Calculations on NaTa3O8 in Pmmn with SevenNet-0+D3(BJ) (machine-learned potential) yield an enthalpy of formation of -2.77 eV atom⁻¹.

With DFT (PBEsol), we obtain for Ge1 O4 Te1 in Cmmm a theoretical lowest direct bandgap of 1.593 eV.

With PW91, we obtain for rutile TiO2 in P42/mnm (+1.5% shear strain between [100] and [001]) a theoretical band gap of 1.83 eV. Experiment gives unstrained TiO2 (rutile, P42/mnm) a band gap of 3.1 eV (nominal reported gap).

Calculations on O5 Ta2 in Cmmm with MACE-MPA-0 (machine-learned potential) yield a volume per atom of 14.2 Å^3/atom. As measured, O5 Ta2 (Pmmm) has a volume of 12.73 Å³/atom (diffraction).